Calculated properties

According to DFT-LDA, monoclinic KAgC2N2 [C2/m] (remark: doubtful: it relaxed to a cell whose proportions differ from the given one's by over 8%) has a theoretical band-gap energy of 2.7 eV.

According to DFT-LDA, tetragonal CaSnN2 [I-42d] has a theoretical band-gap energy of 1.8 eV. Experimentally, CaSnN2 (R-3m) has a band gap of 2.3 eV (UV-vis diffuse reflectance).

At the evGW0@PBEsol level, In2IClBr4 [P1] shows a theoretical band-gap energy of 4.1 eV.

At the HSE level, smithsonite (ZnCO3) [R-3c] (under an applied pressure of 1.5 GPa) shows a theoretical band-gap energy of 5.9 eV.